First-principles data

[GGA-PBE] GeSb2Te4, 2D form (remark: doubtful): E_vac − E_CBM = 4.25 eV
[PET-OMAD-S (machine-learned potential)] W2MoO9 [Cmmm] (remark: without LO-TO splitting): maximum zone-center phonon frequency (no LO-TO splitting) = 946 1/cm
[GGA-PBE] MgZnO2 [R-3m]: a-axis lattice constant = 3.037 angstrom, cell length c = 29.73 angstrom, mass per unit volume = 5.105 g/cc, average nearest-neighbor distance = 2.137 angstrom, shortest Zn nearest-neighbour distance = 2.161 angstrom, longest Zn bond length in the first coordination shell = 2.170 angstrom
[GGA-PBEsol] NiSb [F-43m]: formation energy from the elements = 0.42 eV per atom [measured: NiSb (P63/mmc): formation enthalpy -20 kcal/mol (298 K)]
[GGA-PBEsol] rutile HfO2: volume = 12.5 Å3/atom [measured: HfO2 (P21/c): volume 11.53 Å³/atom (diffraction)]
[optB88-vdW] PtSSe [C2/m], (010) in-plane biaxial strain of +1.5%: E(ε) − E(0) = 2.963 meV atom⁻¹, mean in-plane stress (negative in compression) = 1.558 GPa
[GGA-PBEsol] TaNbN2 [Pmm2], at a pressure of 1.5 GPa: volume = 10.6 Å3/atom
[GGA-PBE] YCo2Si [P6_3/mmc]: magnetic moment per atom = 0.00 μB/atom
[GGA-PBEsol] Ge3Si5 [Amm2], (100) in-plane biaxial strain of +2%: a-axis lattice constant = 3.868 angstrom, cell parameter along the b axis = 7.953 angstrom, cell length c = 11.23 angstrom, mass per unit volume = 3.443 g/cc, average nearest-neighbor distance = 2.394 angstrom, shortest Ge nearest-neighbour distance = 2.402 angstrom
[PET-OMat-S (machine-learned potential)] Sc3NTe3 [P-62m]: stiffness matrix element C44 = 6.28 GPa
[vdW-DF-cx] Ba2ZrTiO6 [Pmm2], (010) in-plane biaxial strain of +0.5%: CBM effective mass = 0.70 m0
[GGA-PBEsol] MnNiF4 [Cmmm], +2% biaxial strain in the (001) plane: maximum atom-resolved spin moment = 4.432 μ_B, E(ε) − E(0) = 3.470 meV atom⁻¹, mean in-plane stress (negative in compression) = 2.774 GPa
[GGA-PBEsol] EuPdCdCu [F-43m]: magnetic moment per atom = 1.71 μB/atom
[SevenNet-l3i5 (machine-learned potential)] Ru2FeSn [Fm-3m], (001) in-plane biaxial strain of +2.4%: E(ε) − E(0) = 6.435 meV atom⁻¹, mean in-plane stress (negative in compression) = 2.880 GPa
[r²SCAN] NbSSe, 2D form, in-plane uniaxial ε = +3%, ⊥ shortest lattice translation: average DOS within approximately ±0.2 eV of the Fermi level = 0.901 states/eV per atom
[GGA-PBE] ZrTaGe2 [Immm]: average DOS within approximately ±0.4 eV of the Fermi level = 0.461 states/eV per atom
[PBE0] LaCuOSe [P4/nmm]: calculated electronic band gap = 3.22 eV [measured: band gap 2.8 eV (powder, diffuse reflectance absorption edge)]
[PET-OMAD-S (machine-learned potential)] MgAg6Zn [P4/mmm] (remark: without LO-TO splitting): maximum zone-center phonon frequency (no LO-TO splitting) = 233 1/cm
[DFT-LDA] Lu2AlN3 [P-3m1], at a pressure of 3 GPa: calculated lowest direct bandgap = 1.332 eV
[r²SCAN] Ag2CrF6 [P-3m1]: maximum atom-resolved spin moment = 2.710 μ_B
[HSE] CdSnBr6, 2D form: ionization potential (IP) = 8.09 eV
[MACE-MPA-0 (machine-learned potential)] Pt2NiCd [C2/m], -0.5% biaxial strain in the (010) plane: E(ε) − E(0) = 0.592 meV atom⁻¹, mean in-plane stress (negative in compression) = -1.231 GPa
[DFT-LDA] TiWO5 [Amm2]: formation energy from the elements = -2.79 eV per atom
[optB86b-vdW] TaTiW5Mo [R3m] (remark: doubtful: it includes the strain energy of another functional's geometry): formation energy from the elements = -0.07 eV per atom
[GGA-PBEsol] Ba3Si6N2O12 [P-3], -1% axial strain in the [1-100] direction: hole effective mass mh* harmonically averaged over directions = 1.833 m0, E(ε) − E(0) = 0.616 meV atom⁻¹, σ_uniaxial (tensile > 0) = -1.282 GPa
[GGA-PBE] Cu3TeS3Cl [R3m], (0001) in-plane biaxial strain of -0.8%: a-axis lattice constant = 7.378 angstrom, cell length c = 10.39 angstrom, mass per unit volume = 4.575 g/cc, average nearest-neighbor distance = 2.328 angstrom, shortest S nearest-neighbour distance = 2.289 angstrom, longest S bond length in the first coordination shell = 2.437 angstrom [measured: unstrained Cu3TeS3Cl (R3m): a = 7.35, c = 10.387 Å (diffraction)]
[Stillinger-Weber (force field)] wurtzite ZnSe [P6_3mc], (0001) in-plane biaxial strain of -1%: volume = 22.5 Å3/atom [measured: unstrained ZnSe (P63mc): volume 22.39 Å³/atom (diffraction)]
[MACE-MPA-0+D3(BJ) (machine-learned potential)] SiGe3N4O2 [P1] (remark: without LO-TO splitting): maximum zone-center phonon frequency (no LO-TO splitting) = 931 1/cm
[GGA-PBEsol] BaCaZr2O6 [P4/mmm]: formation energy from the elements = -3.28 eV per atom
[Buckingham (force field)] TiO2 [P3121], +1% biaxial strain in the (0001) plane: volume = 21.5 Å3/atom [measured: unstrained TiO2 (P42/mnm): volume 10.41 Å³/atom (diffraction)]
[PBE+U] Sr4VFe8O17 [C2]: formation energy from the elements = -2.15 eV per atom
[GLLB-SC] YAsSe2Te, 2D form: calculated lowest direct bandgap = 1.980 eV